Calculated properties

- Y2ZrZn6 [P6/mmm]: DFT (r2SCAN) magnetic moment 0.08 μ_B/atom
- ZrV4W [F-43m]: DFT (r2SCAN) magnetic moment 0.08 μ_B/atom
- Ti3Ir2Pt [Cmmm]: DFT (r2SCAN) magnetic moment 0.00 μ_B/atom
- Co2SbTe3 [Pm]: DFT (r2SCAN) magnetic moment 0.17 μ_B/atom
- NiRh14Zn [Amm2]: DFT (r2SCAN) magnetic moment 0.00 μ_B/atom
- CaCo2Ga2 [P4/nmm]: DFT (r2SCAN) magnetic moment 0.00 μ_B/atom
- SrMgCoF6 [P-31c]: r2SCAN+U magnetic moment 0.33 μ_B/atom
- Ag2MnAuBr6 [R3]: r2SCAN+U+rVV10 magnetic moment 0.42 μ_B/atom
- CeYCl5 [P21/m]: r2SCAN+U magnetic moment 0.29 μ_B/atom
- MnAu4In [P4/mmm]: DFT (r2SCAN) magnetic moment 0.00 μ_B/atom
- ZrVO4 [C2/m]: r2SCAN+U magnetic moment 0.00 μ_B/atom
- FrCrBr3 [C2/m]: r2SCAN+U+rVV10 magnetic moment 0.00 μ_B/atom
- Ba4AuSe3 [Pm-3m]: r2SCAN+rVV10 magnetic moment 0.12 μ_B/atom
- KRhHCl6 [P1]: r2SCAN+rVV10 magnetic moment 0.00 μ_B/atom
- MnRh2Cu [P4/mmm]: DFT (r2SCAN) magnetic moment 1.02 μ_B/atom
- BaFeO3 [Cmcm]: r2SCAN+U magnetic moment 0.00 μ_B/atom; vs lab value: BaFeO3 (cubic perovskite, Pm-3m): saturation moment per atom = 0.7 μB (powder, in a saturating field, magnetisation)
- LaAmN2 [R-3m]: DFT (r2SCAN) magnetic moment 1.49 μ_B/atom
- Fe5O8 [C2/m]: r2SCAN+U magnetic moment 0.31 μ_B/atom
- Cs2LiFe(CN)6 [Fm-3m]: DFT (r2SCAN) magnetic moment 0.06 μ_B/atom
- HfCo4Zn8 [I4/mmm]: DFT (r2SCAN) magnetic moment 0.45 μ_B/atom
- MgTiNiRh [F-43m]: DFT (r2SCAN) magnetic moment 0.10 μ_B/atom
- La5Zn4Ga [P4/mmm]: DFT (r2SCAN) magnetic moment 0.04 μ_B/atom
- Fr2NbF6 [C2/m]: DFT (r2SCAN) magnetic moment 0.11 μ_B/atom
- YMn2Si [R3m]: DFT (r2SCAN) magnetic moment 0.00 μ_B/atom
- Ta3Mn3C [I41md]: DFT (r2SCAN) magnetic moment 0.32 μ_B/atom
- CuNiF5 [Immm]: r2SCAN+U magnetic moment 0.00 μ_B/atom
- Mn3Sb(PO4)6 [R3]: r2SCAN+U magnetic moment 0.06 μ_B/atom
- Rb3NaPu2O9 [P-3m1]: r2SCAN+U magnetic moment 0.00 μ_B/atom
- La4RuPd [C2/c]: DFT (r2SCAN) magnetic moment 0.05 μ_B/atom
- TiTa2Ru3 [P4/mmm]: DFT (r2SCAN) magnetic moment 0.00 μ_B/atom
- LaYCo2Si4 [Pm]: DFT (r2SCAN) magnetic moment 0.16 μ_B/atom
- AgV2(PO4)(P2O7) [C2/c]: r2SCAN+U magnetic moment 0.24 μ_B/atom